CuZnGe2O6 (R3) | MACE-MPA-0 (machine-learned potential) (remark: without LO-TO splitting) | top optical phonon 634 cm-1
AuAg4 (Ccce) | MACE-MPA-0 (machine-learned potential) (remark: without LO-TO splitting) | top optical phonon 153 cm-1
B2S2Te (I41md), at p = 1.5 GPa | DFT (PBE) (remark: without LO-TO splitting) | top optical phonon 767 cm-1
tetragonal perovskite KNbO3, +0.8% [100] uniaxial strain | r2SCAN+D3(BJ) (remark: without LO-TO splitting) | top optical phonon 599 cm-1; vs measured: unstrained KNbO3 (orthorhombic perovskite, Amm2): highest zone-centre phonon = 600 cm⁻¹ (ceramic, 300 K, Raman)
LiTaO3 (R-3c) | MACE-MPA-0 (machine-learned potential) (remark: without LO-TO splitting) | top optical phonon 899 cm-1
CaHgAsI (Pmm2) | DFT (PBEsol) (remark: without LO-TO splitting) | top optical phonon 235 cm-1
WSSe, freestanding sheet, biaxial strain ε∥ = +1% | PET-OMat-S (machine-learned potential) (remark: without LO-TO splitting) | top optical phonon 407 cm-1
Mg3CdZn2Se6 (P3m1), +1.12% shear, axes [1-100] and [0001] | DFT (PBE) (remark: without LO-TO splitting) | top optical phonon 314 cm-1